Computed values

Q: What does rVV10 give for a two-dimensional (2D) nanosheet of HfSnSSe₃ (space group Pm, no. 6) (N = 3 layers)?
A: The theoretical band gap is 0.00 eV.

Q: What does PBEsol give for a (110)-oriented surface of zinc metavanadate (space group Amm2, no. 38) (d_slab = 3.7 Å)?
A: The theoretical band gap is 2.54 eV.
As measured, bulk ZnV2O6 (C2/m) has a band gap of 2.09 eV (powder, diffuse reflectance).

Task: estimate the HSEsol result for a (010)-oriented surface of LiSeAsS (space group Cm, no. 8) (d_slab = 13.2 Å).
Answer: theoretical band gap 1.00 eV

Task: estimate the AK13 result for Hg₃Mg₆Se₄S₂Te₃ (space group Cm, no. 8).
Answer: theoretical band gap 1.69 eV